Simulation summary

BLYP run on ZnSO4 (No. 62) finished: calculated bandgap energy = 3.63 eV
RPBE run on MgSnCSe (No. 160) finished: calculated bandgap energy = 0.00 eV
GFN1-xTB (tight binding) run on WMoS4 (No. 187) (remark: doubtful: it relaxed to a cell whose proportions differ from the given one's by over 8%) finished: calculated bandgap energy = 0.93 eV [expt.: WMoS4 (alloy, P63/mmc): band gap 1.4 eV (photoluminescence at ambient conditions)]
PBEsol run on CsGa7 (No. 166), -4.5% uniaxial strain along [1-100], other dimensions held finished: calculated bandgap energy = 0.00 eV